At the GGA-PBEsol level, ordered Mg₀.₅Zn₀.₅PbSb₂ in #82 (remark: doubtful) shows a density of electronic states g(E) within roughly 0.2 eV on either side of the Fermi level of 0.104 states/eV per atom.
At the GGA-PBE level, TiWO₅ in #38 shows an atomic volume of 13.3 Å^3/atom.
At the DFT-LDA level, KF in Fm-3m shows a bulk modulus of 44 GPa. Experimentally, KF (Fm-3m) has a bulk modulus of 31.8 GPa.
At the MACE-MPA-0 (machine-learned potential) level, Si5GeSb8 in Pm (+1% uniaxial strain along [100]) shows an atomic volume of 32.6 Å^3/atom.
According to r2SCAN meta-GGA, TiSi3O8 in P3m1 (remark: doubtful: it includes the strain energy of another functional's geometry) has a formation enthalpy of -3.04 eV per atom.
At the GGA-PBE level, an atomically thin sheet of MoReS₄ (isotropic in-plane strain of +0.8%) (remark: without LO-TO splitting) shows a maximum zone-center phonon frequency (no LO-TO splitting) of 409 cm-1.
According to r2SCAN meta-GGA, an atomically thin sheet of In₃Ga₃Se₄Te₂ has an ionization energy of 5.94 eV.
At the GGA-PBE level, dolomite-type CaB₂SnO₆ shows a lowest optical phonon frequency at Γ (imaginary shown as negative) of 164.2 cm-1, an average electronic part of the relative permittivity of 3.295, a directionally averaged long-wavelength refractive index of 1.815 and a Δn (ne − no) of -0.153. Measurements on it find a refractive index of 1.66 (nordenskiöldine, at 589 nm, along c) and a size of the birefringence of 0.118 (nordenskioldine).
According to PBE+D3(BJ), ordered InOCl₀.₅Br₀.₅ in #25 ([100], [001] shear strain component = +0.75%) has an εs of 8.0.
According to r2SCAN meta-GGA, titanium orthosilicate in #65 has a formation enthalpy of -3.06 eV per atom.
According to GGA-PBE, ordered K₀.₅Li₀.₅CuTe in #164 has a theoretical density of 4.973 g/cm3, a mean distance to the closest neighbouring atom of 2.818 Å, a unit-cell parameter a of 4.421 Å, a length of lattice vector c of 8.448 Å and a ⟨d⟩ from the K site to its 6 NNs of 3.532 Å.
At the GGA-PBE level, ditantalum boride in #140 shows a density of electronic states g(E) within roughly 0.2 eV on either side of the Fermi level of 0.470 states/eV per atom.
At the GGA-PBEsol level, LuPO4 in P6422 shows an atomic volume of 13.6 Å^3/atom. In the lab, LuPO4 (I41/amd) shows a volume of 11.40 Å³/atom (diffraction).
At the GGA-PBEsol level, monoclinic RbTaO3 in C2/m (+3.6% uniaxial strain along [010]) shows an atomic volume of 16.8 Å^3/atom. As measured, unstrained RbTaO3 (C2/m) has a volume of 16.53 Å³/atom (diffraction).
According to GGA-PBE, InAlN2 in P3m1 (on the lattice of GaAlN2) (remark: without LO-TO splitting) has a maximum zone-center phonon frequency (no LO-TO splitting) of 906 cm-1.
At the GGA-PBE level, Pt₃NiGe₂Si₂ in #6 (-1.2% equibiaxial strain in (001)) shows a density of electronic states g(E) within roughly 0.2 eV on either side of the Fermi level of 0.304 states/eV per atom, a strain energy of 3.282 meV atom⁻¹ and an average in-plane stress (tensile positive) of -2.773 GPa.
According to GGA-PBEsol, ordered AgInSe₀.₅Te₁.₅ in #5 (+2.4% equibiaxial strain in (001)) has an atomic volume of 31.8 Å^3/atom.
According to rigid-ion Morse (force field), Al2O3 in P-4m2 has an atomic volume of 10.3 Å^3/atom. Experiment gives Al2O3 (R-3c) a volume of 8.50 Å³/atom (diffraction).
According to PET-OMat-S+D3(BJ) (machine-learned potential), Ga4TeSeS2 in P3m1 has a lowest optical phonon frequency at Γ (imaginary shown as negative) of 14.37 cm-1.
According to HSE06@PBE, an atomically thin sheet of MoSSe (isotropic in-plane strain of -1%) has a theoretical band gap of 2.26 eV.
According to GFN1-xTB (tight binding), ordered Ga₀.₇₅Al₀.₂₅As in #38 ([100], [010] shear strain component = +2.25%) has a lowest optical phonon frequency at Γ (imaginary shown as negative) of 42.49 cm-1.
According to r2SCAN meta-GGA, Mo₃ReS₄Te₄ in #6 (+2.4% equibiaxial strain in (001)) has a density of electronic states g(E) within roughly 0.4 eV on either side of the Fermi level of 0.353 states/eV per atom.
At the CHGNet 0.3.0 (machine-learned potential) level, MgZnTe2 in P3m1 (+1.6% biaxial strain in the (0001) plane, other dimensions held) shows a strain energy of 4.596 meV atom⁻¹ and an average in-plane stress (tensile positive) of 1.300 GPa.
At the GGA-PBE level, TaNb3Sb4 in Pmm2 shows a bulk modulus of 128 GPa.